Simulation summary

Crystal & Symmetry & Case & Theory & Mean atomic volume [Å^3/atom] & experiment \\
\hline
In1 Sb1 Sn1 & F-43m & - & PBEsol+D3 & 29.1 & - \\
S5 Te1 Y4 & C2/m & - & r2SCAN & 27.7 & - \\
As1 Ga1 In1 P1 & P-4m2 & -1.5% uniaxial strain along [001] & r2SCAN & 24.1 & - \\
B1 In3 P4 & R3m & - & PBEsol & 21.9 & - \\
Cu1 Ir1 Ni1 & I4mm & - & r2SCAN+SOC & 12.2 & - \\
orthorhombic SrCuO2 & - & -1% biaxial strain in the (010) plane & optPBE-vdW & 14.6 & - \\
As1 Ba1 F1 & Cmcm & - & rev-vdW-DF2 & 24.2 & - \\
In1 Si1 Te4 Tl1 Zn1 & I222 & +1.5% uniaxial strain along [100] & LDA & 27.4 & - \\
Co3 Cu1 Ti4 & Pmmm & - & PET-OMat-S (machine-learned potential) & 13.5 & - \\
Ba1 O6 Sn1 W1 & P312 & - & MS-PBEl & 16.2 & - \\
Cd3 Mg1 S1 Te3 & R3m & - & PET-OMAD-S (machine-learned potential) & 31.4 & - \\
Ba1 Ge1 O3 & R-3 & +1% biaxial strain in the (11-20) plane & rigid-ion Morse (force field) & 14.2 & - \\
S1 Sc4 Se3 Te2 & C2 & +1% biaxial strain in the (010) plane & PBEsol & 25.7 & - \\
tetrarooseveltite (BiAsO4) & - & - & r2SCAN+rVV10 & 12.5 & volume = 12.58 Å³/atom (diffraction) \\
Cd5 S4 Se1 & R3m & - & Stillinger-Weber (force field) & 25.4 & - \\
Bi1 P1 Zn1 & I212121 & - & r2SCAN & 23.8 & - \\
F6 La1 Rh1 & R-3 & - & r2SCAN & 15.5 & - \\
Al3 Pd2 Sc1 & P6/mmm & - & HSE06 & 16.6 & - \\
TeO3 & R-3c & -3% biaxial strain in the (11-20) plane & MS-B86bl & 11.5 & unstrained TeO3 (R-3c): volume = 11.27 Å³/atom (diffraction) \\
Cd4Hg2Se2TeS3 & C2 & at 4 GPa & Stillinger-Weber (force field) & 25.6 & - \\
Lu5 N4 & R-3m & - & HSE06+D3(BJ) & 14.7 & - \\
CoPtGe & F-43m & - & LDA & 14.4 & - \\
Hf2 Pd1 W1 & P4/mmm & +1.5% uniaxial strain along [110] & rev-vdW-DF2 & 18.2 & - \\
Al5 Ga1 P6 & P-4m2 & - & PET-OMat-S (machine-learned potential) & 20.9 & - \\
Al1 As1 Ga2 Sb2 & Imm2 & - & LDA & 26.0 & - \\
ScPdCuGe2 & I-4m2 & - & LDA & 15.7 & - \\
Cd1 O2 Sr1 & Pnma & - & MACE-MPA-0 (machine-learned potential) & 15.7 & - \\
LaGa & P21/m & - & HSE03 & 28.4 & - \\
Cs1 P3 Zn4 & P4/mmm & +1.2% uniaxial strain along [001] & MACE-MPA-0 (machine-learned potential) & 22.4 & unstrained Cs1 P3 Zn4 (P4/mmm): volume = 21.56 Å³/atom (200 K, diffraction) \\
Al1 Ga2 Ge3 P3 S3 & P31m & - & PET-OMat-S+D3(BJ) (machine-learned potential) & 21.1 & - \\
InAl2PAs2 & I-4m2 & -2% uniaxial strain along [110] & PBEsol & 23.5 & - \\
Bi1 In4 P1 Sb2 & Amm2 & - & r2SCAN & 33.5 & - \\